First-principles data

Mn₃Al₅ in Cmmm (biaxially strained by -1.5% in the (001) plane) was studied in PET-OMat-S (machine-learned potential), where its volume per atom equals 13.5 Å³ per atom.
Within MACE-MPA-0+D3(BJ) (machine-learned potential), WMo₃Se₈ in P6̄m2 is found to have a volume per atom of 20.4 Å³ per atom.
Within r2SCAN, Mg₄RhCd₂Ag in R3̄m is found to have a volume per atom of 18.1 Å³ per atom.
Within OFR2, CoPt₂Ni in P4/mmm is found to have a volume per atom of 13.0 Å³ per atom.
Sc₃Ag₂In in P4/mmm was studied in PET-OMat-S (machine-learned potential), where its volume per atom equals 21.1 Å³ per atom.
As measured, C12H10Cl2HgN2O4 (P-1) has a volume of 11.63 Å³/atom (298 K, diffraction). Within r²SCAN+D3(BJ), C₁₂H₁₀Cl₂HgN₂O₄ in P1̄ is found to have a volume per atom of 11.0 Å³ per atom.
Within rev-vdW-DF2, ZrV₂SnSe₈ in P3̄m1 (ferromagnetic (0001) planes stacked antiferromagnetically) is found to have a volume per atom of 22.8 Å³ per atom.
Within HSE06, CaLa2ZrO6 in R3 is found to have a volume per atom of 15.0 Å³ per atom.